First-principles data

| Crystal | Space group | Case | Method | Result | lab value |
|---|---|---|---|---|---|
| CuZr | Cm | -1.5% biaxial strain in the (010) plane | r2SCAN | electronic density of states near the Fermi level (within about 0.2 eV) 0.894 states/eV per atom | - |
| CdZnTe2 | R3m | - | LDA | bulk modulus B0 50 GPa | - |
| Pb5SSe4 | R3m | - | LDA | volume 33.7 Å³ per atom | - |
| GeSi5C6 | P31m | - | PBE | volume 10.8 Å³ per atom | - |
| rock-salt GeSe | - | pressure: 2 GPa | r2SCAN | cell length a 5.561 Å; ρ_calc 5.854 g/cm³; mean distance to the closest neighbouring atom 2.781 Å; shortest distance between germanium and a neighbouring atom 2.781 Å | GeSe (high-temperature cubic B1, Fm-3m) at ambient pressure: a = 5.73 Å; GeSe (orthorhombic, Pnma) at ambient pressure: density 5.56 g/cm³ |
| Mg5Zn2O7 | C2/m | biaxially strained by +1.5% in the (100) plane | MACE-MPA-0+D3(BJ) (machine-learned potential) | volume 9.7 Å³ per atom | - |
| Ga3AlO6 | Cm | -1.5% biaxial strain in the (010) plane | PBEsol | volume 10.0 Å³ per atom | - |
| Ag2HgSn | F-43m | - | PET-OMAD-S (machine-learned potential) | lowest zone-center optical phonon frequency (negative if imaginary) 67.79 cm-1 | - |
| BaMoS4 | I4_1/a | -1% uniaxial deformation along [001] | r2SCAN | volume 28.5 Å³ per atom | - |
| 4H-ZnS | - | biaxially strained by -0.8% in the (0001) plane | PBE | static dielectric constant ε0 9.2 | unstrained ZnS (F-43m): static permittivity 8.9 (300 K, oscillator fit to infrared reflectivity) |
| K5AgSe3 | P-62m | - | HSE06 | theoretical Eg^dir 1.991 eV | - |
| Fe2CoNi | P4/mmm | -1% biaxial strain in the (100) plane | PBEsol | c 5.253 Å; ρ_calc 8.681 g/cm³; mean distance to the closest neighbouring atom 2.429 Å; minimum first-shell distance around Co 2.428 Å; d_max from Co to its first coordination shell 2.934 Å; lattice strain perpendicular to the (100) planes 2.040 % | - |